Calculated properties

Nd2Zn6Ge3 (space group No. 189) was studied in PBEsol, at 300 K with vibrations, where its V(300 K) from PBEsol including phonons equals 18.35 A^3/atom. When Nd2Zn6Ge3 (P-62m) is measured, the volume is 18.75 Å³/atom (diffraction).
Within PBEsol, at 300 K with vibrations, LiTiO2 (space group No. 141) is found to have a V(300 K) from PBEsol including phonons of 8.63 A^3/atom.
zinc silicate (space group No. 122) was studied in PBEsol, at 300 K with vibrations, where its V(300 K) from PBEsol including phonons equals 11.39 A^3/atom. As measured, Zn2SiO4 (R-3) has a volume of 12.52 Å³/atom (diffraction).
CaMnO3 (space group Pnma) was studied in PBEsol, at 300 K with vibrations, where its V(300 K) from PBEsol including phonons equals 10.21 A^3/atom.
Ta3V3C (space group No. 227) was studied in PBEsol, at 300 K with vibrations, where its V(300 K) from PBEsol including phonons equals 14.04 A^3/atom.
Within PBEsol, at 300 K with vibrations, PdHg (space group P63/mmc) is found to have a V(300 K) from PBEsol including phonons of 17.73 A^3/atom. Measurements on PdHg (P4/mmm) find a volume of 16.91 Å³/atom (diffraction).
CoB (space group Pnma) was studied in PBEsol, at 300 K with vibrations, where its V(300 K) from PBEsol including phonons equals 7.60 A^3/atom. In the lab, CoB (Pnma) shows a volume of 7.86 Å³/atom (diffraction).
Ba4Mo6O19 (space group No. 197) was studied in PBEsol, at 300 K with vibrations, where its V(300 K) from PBEsol including phonons equals 14.58 A^3/atom.